Calculated properties

Compound; Space group; Case; Theory; Remark; Result; experiment
trirutile-type NiTa2O6; -; -; PBE0; -; "a-axis length 4.728 Å; c-axis length 9.103 Å"; a = 4.7, c = 9.1 Å (trirutile)
hydrophilite (CaCl2); -; -; r2SCAN0; -; formation energy per atom -2.79 eV atom⁻¹; formation enthalpy -795.8 kJ/mol
monoclinic Cs2CO3; P21/c; -; rVV10; -; calculated Eg^dir 3.26 eV; -
Rb4Ge(P2S6)2; C2/c; -; BLYP; -; formation energy per atom -0.69 eV atom⁻¹; -
tetragonal Tl2TeBr6; P4/mnc; -; BEEF-vdW; -; "a-axis length 7.768 Å; c-axis length 11.439 Å"; a = 7.468 Å (X-ray powder diffraction)
tetragonal SrO2; I4/mmm; -; r2SCAN; -; mean atomic volume 13.9 A^3/atom; volume 13.76 Å³/atom (diffraction)
orthorhombic Mo2BC; Cmcm; -; r2SCAN0; -; formation energy per atom -0.27 eV atom⁻¹; -
demicheleite-(Br) (BiSBr); Pnma; -; rVV10; -; "a-axis length 8.297 Å; unit cell dimension b 4.128 Å; c-axis length 9.893 Å"; a = 8.02, b = 4.01, c = 9.7 Å (diffraction, on the paper's own axes)
2H-AlN; -; structure from r2SCAN relaxation; AFQMC, under hydrostatic pressure; in a supercell of 12 atoms, carried to the infinite crystal by the RPA; bulk modulus B 206 GPa; bulk modulus 200 GPa
α-NbO2; I41/a; -; LDA; -; formation energy per atom -2.90 eV atom⁻¹; formation enthalpy -799.3 kJ/mol, or -2.761 eV/atom (298 K)
cubic BaF2; -; -; r2SCAN+rVV10; -; "top Γ-point phonon frequency ν_max with the long-range dipole-dipole (LO-TO) correction 347 cm^-1; zone-centre longitudinal optic mode frequency 347 cm^-1"; zone-centre LO phonon 330 cm⁻¹ (fluorite, 300 K)
tetragonal Ba2GdNbO6; I4/m; -; r2SCAN, with HSE06's ε∞; -; static k value 46.2; static permittivity 40 (Hakki-Coleman resonator)
L21 Ni2MnGa; -; -; r2SCAN0; -; formation energy per atom -0.49 eV atom⁻¹; formation enthalpy -119.2 kJ/mol, or -0.3089 eV/atom (298 K, direct reaction calorimetry)
rocksalt CaO; Fm-3m; -; HSE06; -; TO phonon wavenumber at the Brillouin zone centre 277 cm^-1; zone-centre TO phonon 295 cm⁻¹
orthorhombic CsPbBr3; -; -; HSE06; -; mean atomic volume 41.2 A^3/atom; volume 39.83 Å³/atom (diffraction)
monoclinic Mg7Si4O14(OH)2; C2; -; optB88-vdW; -; "a-axis length 10.255 Å; unit cell dimension b 11.673 Å; c-axis length 5.701 Å; β angle 126.44 °"; -
KI; Fm-3m; -; B3LYP; -; Debye temperature 129 K; Debye temperature 130.8 K (NaCl structure, from elastic constants, near 0 K)
cubic Nb3Sn; -; -; LDA; -; total magnetic moment per atom 0.00 μB per atom; -
delta-Er2S3; P21/m; -; HSEsol; -; "a-axis length 9.996 Å; unit cell dimension b 3.938 Å; c-axis length 17.276 Å; β angle 98.70 °"; -
orthorhombic CrB; -; -; SCAN; in its own antiferromagnetic order; total magnetic moment per atom 0.00 μB per atom; -
alpha-As2Te3; C2/m; -; HSE06+D3; -; calculated Eg^dir 0.77 eV; band gap 1.0 eV (298 K)
orthorhombic Bi2WO6; Pca21; -; r2SCANh; -; formation energy per atom -1.80 eV atom⁻¹; formation enthalpy -1441 kJ/mol (oxide-melt solution calorimetry)
β-NaFeO2-type ZnGeN2; -; -; revPBE; -; "a-axis length 5.542 Å; unit cell dimension b 6.535 Å; c-axis length 5.277 Å"; a = 5.454, b = 6.441, c = 5.194 Å (diffraction, on the paper's own axes)
CsGdHgSe3; Cmcm; -; rev-vdW-DF2; -; μ_spin(Gd) 6.88 μ_B; -